First-principles data

crystal	symmetry	case	expt.	method	remark	mean atomic volume [Å^3/atom]
CuAs2PtO6	R3	-	-	MACE-MPA-0 (machine-learned potential)	-	13.7
AgAu5	#189	-	-	LDA	-	16.8
Na2TlNbO4	I-42m	-	-	MACE-MPA-0+D3(BJ) (machine-learned potential)	-	16.8
KB2BiO6	#148	-	-	HSE	-	13.5
ordered PbPtS0.5Se1.5	#99	-	-	optB88-vdW	-	23.7
AgLi3H4Se4	#3	-	-	PET-OMAD-S (machine-learned potential)	doubtful: it relaxed to a cell whose proportions differ from the given one's by over 8%	17.7
ordered Hf0.5Zr0.5V3Ge2	#38	biaxial ε∥ = +1.2%, (001) plane	-	GGA-PBEsol	-	15.3
C4H7BrINTe2	#9	-	-	r²SCAN	-	16.8
In2Co2Ir2FeMn	#115	P-4m2 configuration, 100% heteroatomic pairs	-	SevenNet-0 (machine-learned potential)	-	14.6
TiSi2O6	C2	+1.2% uniaxial strain along [010]	-	MACE-MPA-0 (machine-learned potential)	-	15.4
CHN5O3	#9	-	volume 11.22 Å³/atom (173 K, diffraction)	rVV10	-	10.9
AuIrTi4	#123	-	-	r²SCAN	-	16.2
Zr3Co2Ga3	P-62m	-	-	CHGNet 0.3.0 (machine-learned potential)	-	17.3
ZnLi3Rh8Ge4	#139	-	-	GAM	-	13.4
LuCu4	I4/m	-	-	r²SCAN	-	14.2
Zn6Pd2Pt	#12	-	-	HSE	-	14.3
cubic Sn3Y	-	-	-	AM05	-	25.2
V4CoNi3Si4	Pmm2	-	-	HSE	-	13.2
Ag2MgSiTeSe3	#8	-	-	OFR2	-	25.9
C3H12GaN	R3m	at 6 GPa	C3H12GaN (R3m) at ambient pressure: volume 9.78 Å³/atom (150 K, diffraction)	rev-vdW-DF2	-	7.1
SnTiBa2O6	#123	-	-	r²SCAN	-	13.5
ordered BeS0.5Se0.5	#122	biaxial ε∥ = -2%, (100) plane	-	HSE	-	15.2
ordered HgS0.25Se0.5Te0.25	#160	-	-	Stillinger-Weber (force field)	-	28.6
rocksalt yttrium monosulphide	-	-	volume 20.65 Å³/atom (diffraction)	r²SCAN	-	21.1
Pt4Co3Mo	#139	-	-	r²SCAN	-	13.9
MnLiPO	#51	-	-	r²SCAN	-	13.2
tetragonal SrSnO3	I4/mcm	at 3 GPa	SrSnO3 (Pnma) at ambient pressure: volume 13.07 Å³/atom (diffraction)	HSE	-	13.0
ordered Hg0.25Zn0.75S0.75Te0.25	#160	biaxial ε∥ = +1.6%, (0001) plane	-	N12	-	23.2
TiCo3Pd5	Imm2	-	-	EAM (force field)	-	14.0
ordered Ca0.2Sr0.8O	#12	-	-	PET-MAD-S 1.6 (machine-learned potential)	-	16.6
AuIrRh2Mg4	#166	-	-	r²SCAN	-	15.2
SnAl2BaO6	#123	-	-	LDA	-	10.5